Simulation summary

Within GGA-PBE, LiCrCl4 in P2/c is found to have a calculated direct gap Eg^dir of 1.64 eV.

Within r²SCAN, ZnPt(CN)4 in P4_2/mcm is found to have a calculated direct gap Eg^dir of 4.54 eV.

NaMn2SbO6 in C2/m was studied in HSE, where its calculated direct gap Eg^dir equals 2.38 eV.

Within r2SCAN+rVV10, Mg7Si2Sb2 in Cmm2 is found to have a calculated direct gap Eg^dir of 0.46 eV.

Li2TiVO4 in Imma was studied in r2SCAN+U, where its calculated direct gap Eg^dir equals 0.36 eV.

Within HSE, NaAgTe in P63/mmc is found to have a calculated direct gap Eg^dir of 1.07 eV.

Within r2SCAN+U, RbTiF5 in P4/mmm is found to have a calculated direct gap Eg^dir of 4.72 eV.

Within HSE, KFeS2 in C2/c is found to have a calculated direct gap Eg^dir of 2.72 eV and a mass per unit volume of 2.50 g/cm³. Experimentally, it has a density of 2.563 g/cm³.

Na2Ba2W3O12 in P1 was studied in HSE, where its calculated direct gap Eg^dir equals 6.14 eV.

Within r²SCAN, Li2CaGeO4 in I-42m is found to have a calculated direct gap Eg^dir of 5.20 eV.

Within HSE, Y3Bi5Se12 in Pm is found to have a calculated direct gap Eg^dir of 1.71 eV.

Cs6AgSbTe in Imm2 was studied in HSE, where its calculated direct gap Eg^dir equals 1.01 eV.

CsLuHf2O6 in P-3m1 was studied in HSE, where its calculated direct gap Eg^dir equals 4.37 eV.

Within r2SCAN+D4, GaBr3 in I222 is found to have a calculated direct gap Eg^dir of 3.28 eV.

Cs3SeS2 in P31m was studied in HSE, where its calculated direct gap Eg^dir equals 2.41 eV.

Within HSE, ThTe3 in P21/m is found to have a calculated direct gap Eg^dir of 1.11 eV.

Within HSE, Cs5I4Cl in P4/mmm is found to have a calculated direct gap Eg^dir of 5.02 eV.

Within HSE, MgV2O6 in C2 is found to have a calculated direct gap Eg^dir of 4.76 eV.

Cs2HgNi2S4 in Fmmm was studied in HSE, where its calculated direct gap Eg^dir equals 2.05 eV.

K2HgSe2 in Ibam (without spin polarization) was studied in r2SCAN+rVV10, where its calculated direct gap Eg^dir equals 1.69 eV.

Within HSE, TlHgBr3 in Cmcm is found to have a calculated direct gap Eg^dir of 2.63 eV.

NbNiGa in F-43m was studied in HSE, where its calculated direct gap Eg^dir equals 0.21 eV.

SrAl2O4 in Pc was studied in HSE, where its calculated direct gap Eg^dir equals 5.64 eV. In experiments on SrAl2O4 (P21), the optical gap is 6.5 eV (onset of fundamental absorption in VUV spectra).

CsAu2Sb in I4_1/amd was studied in HSE, where its calculated direct gap Eg^dir equals 1.70 eV.

KMnCl3 in Pnma was studied in r2SCAN+U, where its calculated direct gap Eg^dir equals 4.82 eV.

Within HSEsol, Li3TaSe4 in I-42m is found to have a calculated direct gap Eg^dir of 3.36 eV, a mass per unit volume of 4.39 g/cm³ and an energy relative to competing phases of 69 meV atom⁻¹.

LiIrTl2H6 in P-3m1 was studied in HSE, where its calculated direct gap Eg^dir equals 3.19 eV.

KHfO2F in P4/mmm was studied in HSE, where its calculated direct gap Eg^dir equals 5.28 eV and its mass per unit volume equals 6.23 g/cm³.

Within GGA-PBE, TlIn3S5 in C2/m is found to have a calculated direct gap Eg^dir of 1.79 eV.

Within HSE, Li5MgZnN3 in R3m is found to have a calculated direct gap Eg^dir of 2.44 eV.

Within HSE, CaO4H4(O2) in P-1 is found to have a calculated direct gap Eg^dir of 5.29 eV.

Within r2SCANh, LiBaSb in P6_3/mmc is found to have a calculated direct gap Eg^dir of 1.67 eV and a mass per unit volume of 4.58 g/cm³.